DFT results

crystal	symmetry	system	experiment	functional	remark	result
zinc-blende AlSb	-	-	band gap 1.6 eV (zincblende, 0 K)	HSE06	-	theoretical E_gap 1.79 eV
AgBi3O6	P2/m	-	-	PBEsol+U	-	average electron effective mass 2.05 mₑ
Na2HfI6	R-3, No. 148	-	-	PET-OMat-S+D3(BJ) (machine-learned potential)	-	elastic constant C44 6.78 GPa; ν_VRH 0.257
lonsdaleite Ge	-	(11-20) biaxial strain, ε = +1.2%	unstrained Ge (Fd-3m): volume 22.64 Å³/atom (298 K, diffraction)	PBEsol	-	atomic volume 23.4 Å^3/atom
orthorhombic ZnSiN2	Pna21	-	-	optB88-vdW	doubtful: it includes the strain energy of another functional's geometry	ΔEf -1.06 eV per atom
BaMoO4	I41/amd, No. 141	-	-	PBEsol	doubtful	hole effective mass (harmonic mean over directions) 2.551 mₑ
Pb3SnSTe3	R3m, No. 160	-	-	HSE06	-	atomic volume 31.8 Å^3/atom
KGaO2	I-42d, No. 122	-	-	SevenNet-0 (machine-learned potential)	-	GH 25.57 GPa; Young's modulus (Voigt–Reuss–Hill average) 67.24 GPa; elastic constant C11 127.8 GPa; elastic constant C12 37.33 GPa; elastic constant C13 49.68 GPa; elastic constant C33 57.35 GPa
zinc-blende MgSe	-	-	-	r2SCAN	-	average κL at 300 K 27.43 W/(m K); isotopically pure lattice thermal conductivity κ_pure at 300 K, averaged over x, y and z 30.45 W/(m K)
Cs2WO2S2	C2/c, No. 15	-	-	r2SCAN	-	lowest Γ-point phonon frequency excluding acoustic modes (imaginary reported as negative) 23.94 1/cm; average high-frequency dielectric constant 3.087; mean long-wavelength refractive index 1.757
MgCd2SeSTe	Cm, No. 8	+3% biaxial (001) strain at constant perpendicular cell length	-	PBEsol	-	lowest Γ-point phonon frequency excluding acoustic modes (imaginary reported as negative) 49.13 1/cm
ordered Mg0.5Hg0.5Se	I-42d, No. 122	-1% [001] uniaxial strain	-	DD-r2SCANH	-	theoretical E_gap 1.99 eV
TaNb2Sb3	Imm2, No. 44	-	-	MACE-MPA-0 (machine-learned potential)	-	lowest Γ-point phonon frequency excluding acoustic modes (imaginary reported as negative) 44.84 1/cm
RuGa2	Fddd	at 3 GPa	-	r2SCAN	-	theoretical minimum direct band gap 1.165 eV
Al2NP	P-4m2, No. 115	-	-	LDA	without LO-TO splitting	ω_max(Γ) 547 1/cm
ordered Mg0.5Zn0.5Rh	Fm-3m, No. 225	-	-	PBEsol	-	λ 0.252; electron mean free path at 300 K 12.10 nm